First-principles data

When the (110) face of cubic PdTeY [F-43m] is calculated with r²SCAN+rVV10, the WF is 3.78 eV.

When the Σ5(310) grain boundary in rhodium with co-segregated boron and zirconium is calculated with VASP (PBEsol), the E_seg is -1.31 eV per solute and the expansion normal to the grain boundary is 1.24 Å.

We ran r2SCAN on K4NaAlO4 [I222] and found that its mean atomic volume is 17.2 Å³ per atom.

When calcite-type scandium orthoborate [R-3c] is calculated with BEEF-vdW, the mean atomic volume is 10.3 Å³ per atom. In the lab, it shows a volume of 9.93 Å³/atom (diffraction).

When monoclinic AcMo2O8Rb [C2/m] is calculated with r2SCAN, the mean atomic volume is 17.8 Å³ per atom.

We ran an estimate of Ce³⁺'s light (PBEsol ΔSCF and a learned potential's force constants, scaled to measurement) on tetragonal ordered Sr0.5Ca0.5SiN2 [I-4] and found that its estimated photon energy of 5d → 4f emission from trivalent cerium is 2.58 eV.

When monoclinic GeNa2S3 [C2/m] is calculated with r2SCAN, the calculated Eg is 1.61 eV.

When AuInCl6 [C2] (no spin) is calculated with r²SCAN+rVV10, the mean atomic volume is 26.1 Å³ per atom.